Crystal, Symmetry, Case, Functional, Result, measured
Co2LuGe2, #139, -, r2SCAN meta-GGA, atomic volume 15 Å3/atom, -
Ru2MoH3, #156, -, r2SCAN meta-GGA, net magnetization 0.0 Bohr magnetons per atom, -
PdNiRb2F6, #166, -, r2SCAN+U, net magnetization 0.0 Bohr magnetons per atom, -
Na2MgC2O6, #148, -, r2SCAN meta-GGA, compression modulus 76 GPa, "bulk modulus 71.1 GPa (single crystal, synchrotron single-crystal XRD in a diamond-anvil cell to 13.7 GPa)"
antifluorite Mg2C, -, -, r2SCAN+rVV10, net magnetization 0.0 Bohr magnetons per atom, -
BaK2O2, #122, -, r2SCAN meta-GGA, atomic volume 24 Å3/atom, -
InCsBr4, #88, -, r2SCAN+rVV10, crystal density 3.93 g/cc; energy above the lowest-energy combination of other phases 47 meV atom⁻¹; cohesive energy 2.93 eV/atom, -
Be2PdS3, P42/mmc, -, HSEsol, atomic volume 15 Å3/atom, -
ZrCCl8, #2, -, r2SCAN+rVV10, ΔHf -1.2 eV/atom, -
CsNaAuP, Cmcm, -, DFT (PBE), crystal density 4.61 g/cc; energy above the lowest-energy combination of other phases -23 meV atom⁻¹; cohesive energy 2.58 eV/atom, -
CaBeF4, I41/a, -, G0W0@r2SCAN, theoretical smallest vertical QP gap minus fundamental QP gap (G₀W₀ without e–h interaction) 0.00 eV, -
CaTe, #194, nonmagnetic calculation, DFT (PBE), crystal density 4.18 g/cc; cohesive energy 3.68 eV/atom, "CaTe (B1, Fm-3m): density 4.33 g/cm³; CaTe (Fm-3m): cohesive energy 662 kJ/mol (heats of formation)"